With PBEsol, we obtain for Li6S2Se (I4/mmm) (ε_biax = +1.5% in the (001) plane) (remark: without LO-TO splitting) a highest optical phonon frequency at Γ of 472 cm⁻¹. With GFN1-xTB (tight binding), we obtain for NiAs-type aluminum arsenide (P63/mmc) (+2% strain along [0001], no Poisson relaxation) (remark: doubtful: it relaxed to a cell whose proportions differ from the given one's by over 8%) a softest optical mode frequency at q = 0 (negative if unstable) of 105.6 cm⁻¹. Calculations on PdCuMg2 (P4/mmm) with WC yield a calculated energy gap of 0.00 eV. Calculations on ordered Hf0.5Zr0.5Ni (Amm2) with revTPSS yield a N(E) within ~0.2 eV of EF of 0.662 states/eV per atom and a mean Fermi speed of 3.179 10⁵ m/s. With HSE06, we obtain for CsLiTeBr4Cl2 (C2) a calculated energy gap of 3.38 eV. Calculations on TaRhCo (P63/mmc) with HSE06 yield a C33 of 467.0 GPa, a C44 of 72.63 GPa, a Poisson's ratio (Hill) of 0.334, a longitudinal sound velocity vl (polycrystalline) of 5.450 km s⁻¹, a speed of sound (shear waves, polycrystal) of 2.719 km s⁻¹ and a Debye temperature derived from elastic moduli of 381.6 K. With SG4, we obtain for NiS2 (P-3m1) (on the lattice of NiSe2) a N(E) within ~0.2 eV of EF of 0.527 states/eV per atom and a mean Fermi speed of 3.187 10⁵ m/s. Calculations on NbRhCoZn (I-4m2) (under an applied pressure of 20 GPa) with PET-MAD-S 1.6 (machine-learned potential) (remark: without LO-TO splitting) yield a highest optical phonon frequency at Γ of 266 cm⁻¹. Calculations on CaIr2BP (I4mm) with MS-B86bl yield a volume of 15.7 Å³/atom. With r2SCAN, we obtain for TaHfV2N4 (Pmm2) a N(E) within ~0.2 eV of EF of 0.529 states/eV per atom. With HSE06, we obtain for KBiSe2 (R3m) (under an applied pressure of 1.5 GPa) a calculated smallest valence-to-conduction band gap at the same k-point of 2.082 eV. In the lab, KBiSe2 (alloy, Fm-3m) at ambient pressure shows a band gap of 0.84 eV (diffuse reflectance). With PET-OMat-S (machine-learned potential), we obtain for Ru2W3CN4 (P3m1) a softest optical mode frequency at q = 0 (negative if unstable) of -173.0 cm⁻¹. With PBEsol, we obtain for TaPtCu (P-6m2) a C13 of 110.5 GPa, a C33 of 498.9 GPa, a C44 of 53.22 GPa, an intraband plasma frequency ωp (isotropic average) of 6.132 eV, a Drude plasma frequency for light polarized in the basal plane of 5.459 eV and an unscreened plasma frequency along c of 7.293 eV. Calculations on MgPd5 (Cmmm) with AM05 yield a volume of 14.6 Å³/atom. Calculations on CsNaAg2Se2 (P-3m1) with HSE06 yield a volume of 27.2 Å³/atom. With PBEsol, we obtain for YCoIn5 (P4/mmm) a phonon-limited basal-plane resistivity at 300 K of 10.65 μΩ cm, a ρc (phonon-limited, 300 K) of 18.84 μΩ cm, a total EPC strength λ of 0.205 and an electron MFP at 300 K of 15.23 nm. With r2SCAN, we obtain for HfReSn2S8 (C2/m) a Hf-site bond length averaged over the 6 nearest neighbours of 2.548 Å. With r2SCAN+D3(BJ), we obtain for Sr2Mg5Ga3 (Amm2) (remark: doubtful: it includes the strain energy of another functional's geometry) an energy relative to the composition-weighted average of SrGa4 and SrMg4 in their I4/mmm forms of -121.0 meV/atom. Calculations on Rb2YbCl4 (I4/mmm) with rMS-RPBEl yield a volume of 36.0 Å³/atom. Calculations on ScNi (Pm-3m) with LDA yield a volume of 14.7 Å³/atom. In the lab, it shows a volume of 15.94 Å³/atom (diffraction). With SevenNet-0 (machine-learned potential), we obtain for B2Al2PAs3 (Cm) a volume of 17.9 Å³/atom. Calculations on NaMgAgF6 (P312) with HSE06 (remark: doubtful: the cells may be in different spin or electronic states, so their differences needn't come from the stated change; without LO-TO splitting) yield a highest optical phonon frequency at Γ of 811 cm⁻¹. With HSE06, we obtain for ordered Sn0.5Ge0.2Si0.3 (Imm2) a N(E) within ~0.2 eV of EF of 0.036 states/eV per atom. With r2SCANh, we obtain for Fr3Cs3H2Br4 (C2/m) a calculated energy gap of 3.74 eV.